{"compound": "HfTaC₂", "space_group": "P4/mmm", "method": "TPSS", "average volume per atom [Å3/atom]": 11.8}
{"compound": "SnGeSb₄Te₈", "space_group": "P2/m", "system": "+1.5% strain applied along the [100] axis", "method": "rev-vdW-DF2", "average volume per atom [Å3/atom]": 32.1}
{"compound": "YScGaN3", "space_group": "P3m1", "system": "-3% biaxial strain in the (0001) plane", "method": "GLLB-SC", "calculated minimum direct band gap [eV]": 3.020}
{"compound": "NaLaHfSnO6", "space_group": "I-4", "system": "-1.6% uniaxial strain along [110]", "method": "r2SCAN", "remark": "doubtful", "electron effective mass [m0]": 1.11}
{"compound": "PtNiGe₂", "space_group": "Pmc2₁", "system": "-1.2% strain applied along the [010] axis", "method": "r2SCAN", "calculated VBM–CBM gap [eV]": 0.00}
{"compound": "hexagonal MoP", "system": "-1.6% isotropic strain within the (0001) plane", "method": "r2SCAN", "calculated VBM–CBM gap [eV]": 0.00, "measured": "unstrained MoP (P-6m2): band gap = 0 eV (a metal, no gap)"}
{"compound": "MgZn₂Se₃", "space_group": "P3m1", "method": "PBEsol", "compression modulus [GPa]": 58}
{"compound": "Ni2NCl", "space_group": "P-4m2", "method": "PBEsol", "ρ [g/cc]": 5.574, "mean nearest-neighbour (NN) spacing [Å]": 1.959, "cell parameter a [Å]": 2.924, "cell length c [Å]": 5.813, "mean bond length between the Ni site and its 2 nearest neighbours [Å]": 1.844}
{"compound": "WZrS₂Te₂", "space_group": "P6̄m2", "system": "+0.5% isotropic strain within the (0001) plane", "method": "rVV10", "electronic DOS in a window of about ±0.2 eV centered on the Fermi energy [states/eV per atom]": 0.575}
{"compound": "Pb₃SnO", "space_group": "Pm3̄m", "method": "PBE", "compression modulus [GPa]": 53}
{"compound": "InSbSe3", "space_group": "R3m", "system": "+1.5% biaxial strain in the (0001) plane", "method": "r2SCAN+D3(BJ)", "softest optical mode frequency at q = 0 (negative if unstable) [cm^-1]": 44.17}
{"compound": "Rh2Ni", "space_group": "P-3m1", "method": "PBEsol", "longitudinal sound velocity vl (polycrystalline) [km/s]": 6.263, "transverse wave speed cT in a polycrystalline solid [km/s]": 3.486, "Debye temperature from elastic constants [K]": 496.5}
{"compound": "Cd₂PI", "space_group": "R3m", "method": "PET-OMat-S+D3(BJ) (machine-learned potential)", "ΔEf [eV/atom]": -0.26}
{"compound": "VMoO₅", "space_group": "Amm2", "method": "HSE06", "calculated VBM–CBM gap [eV]": 0.00, "measured": "VMoO5 (P4/n): optical gap = 0.9 eV (direct allowed extrapolation, lower of two edges, photoacoustic spectroscopy)"}
{"compound": "YIn2N3", "space_group": "C2/c", "system": "-1.5% biaxial strain in the (001) plane", "method": "r2SCAN", "electron effective mass [m0]": 0.16}
{"compound": "SrVS3", "space_group": "P63/mmc", "system": "on the lattice of BaVS3", "method": "PBE", "mean nearest-neighbour (NN) spacing [Å]": 2.581, "mean bond length between the Sr site and its 12 nearest neighbours [Å]": 3.415}
{"compound": "RbF", "space_group": "Fm3̄m", "system": "+2% strain applied along the [110] axis", "method": "GW (G0W0 from PBE)", "calculated minimum direct band gap [eV]": 9.493, "measured": "unstrained RbF (Fm-3m): optical gap = 9.5 eV (lowest absorption peak)"}
{"compound": "Hf₂CoNi₃Si₄", "space_group": "C222", "system": "-3% strain applied along the [100] axis", "method": "MACE-MPA-0 (machine-learned potential)", "average volume per atom [Å3/atom]": 13.4}
{"compound": "β-Si₃N₄", "system": "-0.5% isotropic strain within the (101̄0) plane", "method": "PET-MAD-S 1.6 (machine-learned potential)", "average volume per atom [Å3/atom]": 10.3, "measured": "unstrained Si3N4 (P63/m): volume = 10.39 Å³/atom (200 K, diffraction)"}
{"compound": "Al₂NP", "space_group": "R3m", "method": "LDA", "second-order elastic constant C44 [GPa]": 51.00}
{"compound": "PbZrO₃", "space_group": "Amm2", "system": "uniaxially strained by +2% along [010], zero transverse strain", "method": "r2SCAN", "direction-averaged hole mass mh (harmonic mean) [m0]": 0.624, "ΔE vs. the undeformed cell [meV atom⁻¹]": 4.078, "uniaxial tensile stress (negative in compression) [GPa]": 4.757}
{"compound": "B2 TiRu", "space_group": "Pm-3m", "method": "PBEsol", "electronic DOS in a window of about ±0.2 eV centered on the Fermi energy [states/eV per atom]": 0.254, "mean Fermi velocity ⟨vF⟩ [10⁵ m/s]": 7.098}
{"compound": "Cs₂Sn₂Cl₃Br₃", "space_group": "P4̄m2", "system": "+1.2% strain applied along the [100] axis", "method": "MACE-MPA-0+D3(BJ) (machine-learned potential)", "ΔE vs. the undeformed cell [meV atom⁻¹]": 0.783, "uniaxial tensile stress (negative in compression) [GPa]": 0.561}
{"compound": "Zn₄Ga₇Al", "space_group": "Amm2", "method": "PBEsol", "ΔEf [eV/atom]": 0.01}